First-principles data

At the HSE06 level, the strontium manganese nitride Sr3MnN3 (P63/m, no. 176) shows a magnetic moment per atom of 0.3 μB per atom.
At the PBEsol level, Fe2RuNi2Cu intermetallic (C2, no. 5) shows a magnetic moment per atom of 0.8 μB per atom.
At the r²SCAN level, the iron sulfide Fe5S4 (I4/m, no. 87) shows a magnetic moment per atom of 0.9 μB per atom.
At the r²SCAN level, a two-dimensional (2D) nanosheet of CoFCl (P21/m, no. 11) (thickness 1 layer) shows a magnetic moment per atom of 1.0 μB per atom.
At the r²SCAN level, CoNi5 intermetallic (P4/mmm, no. 123) shows a magnetic moment per atom of 0.9 μB per atom.
According to r2SCAN+rVV10, the iron niobium telluride FeNb2Te6 (C2/m, no. 12) has a magnetic moment per atom of 0.3 μB per atom.
According to PBEsol, FeCo3Ni3 intermetallic (R3m, no. 160) has a magnetic moment per atom of 1.3 μB per atom.
According to PBEsol, TiCrGa6 intermetallic (P4/mmm, no. 123) has a magnetic moment per atom of 0.2 μB per atom.
According to r²SCAN, the (010) surface of magnesium manganese gallium nitride Mg2MnGaN4 (Pmn21, no. 31) (11.4-Å-thick slab) has a magnetic moment per atom of 0.2 μB per atom.
At the r²SCAN level, Hf2CoN2 (Fmmm) shows a magnetic moment per atom of 0.2 μB per atom.
According to PBEsol, the (110) surface of B1 NpSe (6.0-Å-thick slab) has a magnetic moment per atom of 2.2 μB per atom.
Measurements on VMn2Ga (Fm-3m) find a saturation moment per atom of 0.47 μB (polycrystal, 5 K, magnetometry). According to PBEsol, VMn2Ga (Fm-3m) (remark: doubtful) has a magnetic moment per atom of 0.5 μB per atom.
According to PBEsol+SOC, Y2Co2IrRh intermetallic (C2/m, no. 12) (remark: not the ground state) has a magnetic moment per atom of 0.2 μB per atom.
At the PBEsol+SOC level, NdRh2B2C (I4/mmm) shows a magnetic moment per atom of 0.5 μB per atom.
At the r2SCAN+D3(BJ) level, a two-dimensional (2D) nanosheet of OsNaOCl4 (C2/m, no. 12) (thickness 1 layer) (remark: doubtful) shows a magnetic moment per atom of 0.1 μB per atom.
According to LDA, the (110) surface of TiAu2Al intermetallic (P4/mmm, no. 123) (8.6-Å-thick slab) has a magnetic moment per atom of 0.3 μB per atom.
According to r²SCAN, the (110) surface of Cs2NaCrF6 (Fm-3m) (12.2 Å film) has a magnetic moment per atom of 0.3 μB per atom.
At the PBEsol level, the (10-11) surface of Co2Ni3 intermetallic (R-3m, no. 166) (8.4-Å-thick slab) shows a magnetic moment per atom of 1.1 μB per atom.
At the r²SCAN level, Ga2Cr2Se3S3 (Cm, no. 8) shows a magnetic moment per atom of 0.6 μB per atom.
At the r2SCAN+rVV10 level, the (11-20) surface of IrCo intermetallic (P-6m2, no. 187) (7.9-Å-thick slab) shows a magnetic moment per atom of 1.3 μB per atom.
According to optPBE-vdW, the titanium vanadium tantalum germanide TiV2Ta3Ge3 (Amm2, no. 38) has a magnetic moment per atom of 0.3 μB per atom.
At the HSE06 level, NiAsO4 (I41md, no. 109) shows a magnetic moment per atom of 0.2 μB per atom.
According to HSE06, the (110) surface of BaRu2O8 (C2/m) (14.1 Å film) has a magnetic moment per atom of 0.2 μB per atom.
At the PBEsol level, the (101) surface of NdCo2P2 (I4/mmm) (7.1 Å film) shows a magnetic moment per atom of 0.7 μB per atom.
At the vdW-DF2 level, C15 Co2Ti shows a magnetic moment per atom of 0.3 μB per atom.
At the r²SCAN level, MnZn6Ga6 intermetallic (C2/m, no. 12) shows a magnetic moment per atom of 0.2 μB per atom.
At the r²SCAN level, MnPdPt3Zn3 intermetallic (Pmmm, no. 47) shows a magnetic moment per atom of 0.6 μB per atom.
According to r²SCAN, the (010) surface of Mn4GaAl5 intermetallic (C2/m, no. 12) (7.9-Å-thick slab) has a magnetic moment per atom of 1.3 μB per atom.
According to HISS, BaAgVTe3 (P21/m) has a magnetic moment per atom of 0.3 μB per atom.
At the PBEsol level, a (10-10)-oriented slab of Y6MnSn2 intermetallic (ca. 14 Å thick, in the ordered crystal's own setting, outermost Sn sites occupied by Ge) shows a magnetic moment per atom of 0.0 μB per atom.
According to HSE06, the (110) surface of iron silicide Fe5Si (P4/mmm, no. 123) (7.9-Å-thick slab) has a magnetic moment per atom of 2.3 μB per atom.
At the r²SCAN level, MnPd4Cu4 intermetallic (I4/mmm, no. 139) shows a magnetic moment per atom of 0.5 μB per atom.